Simulation summary

According to LDA+U, a $\mathrm{Li_{i}}^{0}$ center in rhombohedral BaNb$_2$V$_2$O$_{11}$ (R$\bar{3}$m, no. 166) (32-atom cell) has a computed largest eigenvalue gap in the neighborhood of the Fermi level of 1.977 eV and a computed E$_{gap}$ (HOMO-LUMO) of 0.000 eV.
At the LDA level, a R-Nb$_2$O$_5$(1 0 0) slab (6.4 Å film) shows an electron affinity (EA) of 4.2 eV. Measurements on Nb2O5 (phase not stated) find an electron affinity of 4.33 eV.
According to PET-OMat-S (machine-learned potential), hexagonal V$_3$S$_4$ (P6$_3$/m, no. 176) has a volume per atom of 17 A^3/atom. Experimentally, it has a volume of 16.99 Å³/atom (295 K, diffraction).
According to PBE+rVV10L, a freestanding sheet of rhombohedral GeBi$_2$Te$_4$ (R$\bar{3}$m, no. 166) (2 layers) has an electron affinity (EA) of 4.3 eV.